At the DFT-PBEsol level, Cs2Hg2Br2I3Cl in Pm (remark: doubtful: the cell and its end members may not have kept one structure) shows a formation energy referenced to the P21/m phases of CsHgBrI2 and CsHgBrCl2 of 3.408 meV per atom. At the DFT-PBEsol level, HgGePAs in I212121 shows a V/N of 24 Å³ per atom. At the SevenNet-0 (machine-learned potential) level, PdPtMn2 in P4/mmm (remark: not the ground state) shows a Hill shear modulus of 31.31 GPa, a VRH-averaged elastic modulus E of 88.19 GPa, a stiffness matrix element C11 of 219.3 GPa, a stiffness matrix element C12 of 99.72 GPa, a stiffness matrix element C13 of 156.0 GPa and a stiffness matrix element C33 of 188.1 GPa. According to PBEsol+D3(BJ), SrLa2Cu in P4mm has an average DOS within approximately ±0.2 eV of the Fermi level of 1.065 states/eV per atom and a mean magnitude of the group velocity on the Fermi surface of 2.955 10⁵ m/s. Experimentally, Pd3Ta (I4/mmm) has a volume of 15.01 Å³/atom (diffraction). At the r²SCAN+SOC level, D022 Pd3Ta in I4/mmm shows a V/N of 15 Å³ per atom. As measured, unstrained PtTe (R-3m) has a volume of 22.65 Å³/atom (diffraction). According to r²SCAN+D3(BJ), PtTe in R-3m (under uniaxial strain of +1.2% in the [1-100] direction) has a V/N of 23 Å³ per atom. According to PET-OMat-S (machine-learned potential), Rb2K2BeAsP in R3m (-2% uniaxial strain along [11-20]) has a V/N of 36 Å³ per atom. Experiment gives Ag2GeS3 (Cmc21) an optical gap of 2.04 eV (extrapolated as for an indirect gap, at an unstated temperature, by diffuse reflectance, on a polycrystalline sample). At the DFT-HSE06 level, Ag2GeS3 in Cc (-0.5% equibiaxial strain in (010)) shows a theoretical bandgap energy of 1.6 eV. At the DFT-PBEsol level, NaRb5O2Te in P4/mmm shows an effective mass of electrons of 0.35 m_e. At the LDA (VWN)+SOC level, Zn2PdAg in P4/mmm (remark: doubtful) shows a mean magnitude of the group velocity on the Fermi surface of 9.426 10⁵ m/s. According to DFT-r2SCAN, Al2GaSb3 in P3m1 (pressure: 6 GPa) (remark: without LO-TO splitting) has an ω_max(Γ) of 363 cm-1. As measured, unstrained TiSi (Pnma) has a resistivity of 63 μΩ cm (298 K). According to DFT-PBEsol, FeB-type TiSi in Pnma (-1% biaxial strain in the (001) plane) has a resistivity ρ at 300 K of 19 micro-ohm cm. At the PET-OMat-S (machine-learned potential) level, AuAl in Pnma (remark: without LO-TO splitting) shows an ω_max(Γ) of 326 cm-1. According to LC-ωPBE, ordered Ge0.25Si0.75 in I-42d (under uniaxial strain of +1.5% in the [100] direction) has a V/N of 20 Å³ per atom. At the DFT-r2SCAN level, scheelite-type zirconium germanate (+4.5% biaxial strain in (001), no Poisson relaxation) shows a static dielectric constant κ of 22. At the DFT-r2SCAN level, hexagonal chromium disilicide (under uniaxial strain of -1.2% in the [0001] direction) shows a ⟨ε_⊥⟩ of 0.270 %.